{"compound": "monoclinic Al2O3 (alumina)", "space_group": "Cc", "method": "r2SCAN meta-GGA", "high-frequency dielectric constant ε_∞ (r2SCAN)": 2.53, "expt.": "Al2O3 (R-3c): electronic permittivity = 3.1 (single crystal, 300 K)"}
{"compound": "tetragonal Cs9TaAs8I6", "space_group": "P4", "method": "r2SCAN meta-GGA", "high-frequency dielectric constant ε_∞ (r2SCAN)": 3.61}
{"compound": "rhombohedral KCN (potassium cyanide)", "space_group": "R3m", "method": "r2SCAN meta-GGA", "high-frequency dielectric constant ε_∞ (r2SCAN)": 2.25}
{"compound": "Tl2Hg3Te4", "space_group": "C2/c", "method": "r2SCAN meta-GGA", "high-frequency dielectric constant ε_∞ (r2SCAN)": 13.09}
{"compound": "CaGe2O5", "space_group": "Pbam", "method": "r2SCAN meta-GGA", "high-frequency dielectric constant ε_∞ (r2SCAN)": 3.66}
{"compound": "K3SrV3O3H9F23", "space_group": "P3", "method": "r2SCAN meta-GGA", "high-frequency dielectric constant ε_∞ (r2SCAN)": 1.87}
{"compound": "monoclinic AlPO4 (aluminum phosphate)", "space_group": "Cc", "method": "r2SCAN meta-GGA", "high-frequency dielectric constant ε_∞ (r2SCAN)": 2.08, "expt.": "AlPO4 (P3221): electronic permittivity = 2.35 (along c, optical value quoted from Weber's handbook)"}
{"compound": "orthorhombic MgBO2F", "space_group": "Pbca", "method": "r2SCAN meta-GGA", "high-frequency dielectric constant ε_∞ (r2SCAN)": 2.52}
{"compound": "monoclinic Ca5Zr3Ge7TeO28", "space_group": "P2/m", "method": "r2SCAN meta-GGA", "high-frequency dielectric constant ε_∞ (r2SCAN)": 4.14}
{"compound": "trigonal Bi2O3 (bismuth oxide)", "space_group": "P-3m1", "method": "r2SCAN meta-GGA", "high-frequency dielectric constant ε_∞ (r2SCAN)": 7.66}
{"compound": "hexagonal Na3VO4 (sodium orthovanadate)", "space_group": "P6_3mc", "method": "r2SCAN meta-GGA", "high-frequency dielectric constant ε_∞ (r2SCAN)": 2.52}
{"compound": "NaCaBiO4", "space_group": "P4122", "method": "r2SCAN meta-GGA", "high-frequency dielectric constant ε_∞ (r2SCAN)": 3.43}
{"compound": "rhombohedral NbO2F (niobium dioxyfluoride)", "space_group": "R-3m", "method": "r2SCAN meta-GGA", "high-frequency dielectric constant ε_∞ (r2SCAN)": 3.62}
{"compound": "triclinic Ca5Zr3Ge6SiTeO28", "space_group": "P1", "method": "r2SCAN meta-GGA", "high-frequency dielectric constant ε_∞ (r2SCAN)": 3.91}
{"compound": "monoclinic Rb3MnGa2O6(OH)4", "space_group": "P2", "method": "r2SCAN meta-GGA", "high-frequency dielectric constant ε_∞ (r2SCAN)": 2.69}
{"compound": "monoclinic NbPO5 (niobium oxyphosphate)", "space_group": "C2/c", "method": "r2SCAN meta-GGA", "high-frequency dielectric constant ε_∞ (r2SCAN)": 4.03}